Simulation summary

Formula & Symmetry & System & lab value & Theory & Result \\
\hline
Na$_{2}$Hf(BO$_{3}$)$_{2}$ & R$\bar{3}$, no. 148 & - & - & r²SCAN+rVV10 & bulk elastic modulus 92 GPa \\
WSi & P4/nmm & (103) surface & - & r²SCAN & workfunction 4.50 eV \\
ZrOs$_{2}$Si$_{2}$ & I4/mmm, no. 139 & - & - & r²SCAN & average volume per atom 15.8 A^3/atom \\
Sn$_{2}$GeF$_{6}$ & P$\bar{1}$, no. 2 & - & - & r²SCAN & mass per unit volume 4.41 g/cm^3; energy relative to competing phases 34 meV/atom; cohesive energy per atom 4.07 eV per atom \\
NaVO$_{3}$ (sodium metavanadate) & Cmcm, no. 63 & - & NaVO3 (C2/c): band gap 3.1 eV (powder, 295 K, diffuse reflectance) & r²SCAN+U+rVV10 & calculated E$_{gap}$ 3.18 eV \\
Mg$_{3}$B$_{2}$N$_{4}$ & P4$_{2}$/nnm, no. 134 & magnesium-site zinc & - & the study of a defect (r²SCAN, against HSE06's band edges, with one trapped carrier's self-interaction removed) & defect formation energy at mid-gap under the most favorable growth conditions 0.81 eV \\
LaGaTe2 & P21/m & - & - & HSE & calculated E$_{gap}$ 1.55 eV \\
Li$_{8}$OS$_{3}$ & I4/mmm, no. 139 & - & - & r²SCAN & formation energy per atom -1.55 eV per atom \\